Simulation summary

formula  space group  system  method  mean atomic volume [Å^3/atom]  expt.
tetragonal BaTiO3  P4mm  -  RPBE+U  14  volume 12.85 Å³/atom (diffraction)
NiSi2  Fm-3m  +1.5% biaxial strain in the (001) plane  PET-MAD-S 1.6 (machine-learned potential)  13  unstrained NiSi2 (Fm-3m): volume 13.17 Å³/atom (diffraction)